Calculated properties

We ran DFT-PBEsol on C2N2TaW3 (space group Cm) (ε_[001] = -0.8%, uniaxial) and found that its volume per atom is 10.3 Å^3/atom. We ran DFT-PBEsol on TlSe-type GaInSe2 (biaxially strained by +2.4% in the (001) plane) and found that its volume per atom is 25.5 Å^3/atom. We ran DFT-r2SCAN on Cu3Hf2Pt3 (space group Pmmm) (external pressure of 6 GPa) and found that its volume per atom is 14.8 Å^3/atom. We ran DFT-r2SCAN on HgMg2Te4Zn (space group Pmm2) and found that its volume per atom is 32.8 Å^3/atom. We ran DFT-PBEsol on BiLaO4 (space group C2/c) (ε_[010] = -1%, uniaxial) and found that its volume per atom is 14.6 Å^3/atom. We ran DFT-r2SCAN on Cu4Hg2SiGeS8 (space group Amm2) and found that its volume per atom is 19.6 Å^3/atom. We ran DFT-PBEsol on LaMgPd (space group C2/m) (external pressure of 2 GPa) and found that its volume per atom is 23.3 Å^3/atom. When C4H5BrN2O (space group P-1) (external pressure of 2 GPa) is calculated with r²SCAN+D3(BJ), the volume per atom is 9.6 Å^3/atom. As measured, C4H5BrN2O (P-1) at ambient pressure has a volume of 11.53 Å³/atom (293 K, diffraction). When CoFO (space group P41212) (parallel spins) is calculated with DFT-PBEsol, the volume per atom is 9.5 Å^3/atom. When In4Pb (space group P-3m1) is calculated with DFT-r2SCAN, the volume per atom is 27.5 Å^3/atom. When PbSnTe2 (space group Amm2) is calculated with r²SCAN+rVV10, the volume per atom is 32.8 Å^3/atom. When B2Br3I3 (space group Pm) (external pressure of 4 GPa) is calculated with r²SCAN+D3(BJ), the volume per atom is 27.5 Å^3/atom. When MnAl6Sn2 (space group P-62m) is calculated with DFT (LDA), the volume per atom is 17.7 Å^3/atom. We ran DFT-r2SCAN on Ti3Co2NiSi3 (space group Cm) and found that its volume per atom is 14.4 Å^3/atom. We ran PET-OMAD-S (machine-learned potential) on HgSSeZn (space group P2/m) and found that its volume per atom is 19.5 Å^3/atom. We ran AM05 on AgCu3Ru2 (space group Amm2) (ε_[001] = -1.5%, uniaxial) and found that its volume per atom is 13.1 Å^3/atom. We ran rVV10+U on LaMnSbO6 (space group P312) (-2% biaxial strain in the (0001) plane) and found that its volume per atom is 13.4 Å^3/atom. We ran DFT-r2SCAN on AlGa4InN6 (space group Cmmm) and found that its volume per atom is 9.8 Å^3/atom. When Mn3N2 (space group I4/mmm) (-1.5% uniaxial strain along [001]) is calculated with PET-OMat-S (machine-learned potential) (remark: not the ground state), the volume per atom is 9.6 Å^3/atom. When BaZnO2 (space group P4/nmm) is calculated with DFT-r2SCAN, the volume per atom is 15.1 Å^3/atom. As measured, BaZnO2 (P3121) has a volume of 17.00 Å³/atom (diffraction). When Ga4Rh2Zr3 (space group P-6) (external pressure of 16 GPa) is calculated with r²SCAN+SOC, the volume per atom is 15.7 Å^3/atom. We ran MACE-MPA-0 (machine-learned potential) on Co4RhTa (space group F-43m) and found that its volume per atom is 12.5 Å^3/atom. We ran PET-OMAD-S (machine-learned potential) on AlCu3Nb (space group Cmcm) and found that its volume per atom is 13.3 Å^3/atom. When AuS2Cl (space group C2221) is calculated with PET-OMat-S+D3(BJ) (machine-learned potential), the volume per atom is 24.4 Å^3/atom.